Computed values

rock-salt BaS in Fm-3m by r2SCANh → cell volume per atom 33.2 Å^3/atom; vs lab value: volume = 32.58 Å³/atom (diffraction)
Rb3FeS3 in P-62m by DFT-PBE → cell volume per atom 33.7 Å^3/atom
CaRuGe4 in I4/mcm by DFT-r2SCAN → cell volume per atom 19.9 Å^3/atom
Lu2TcO5 in C2/m by DFT-r2SCAN → cell volume per atom 12.7 Å^3/atom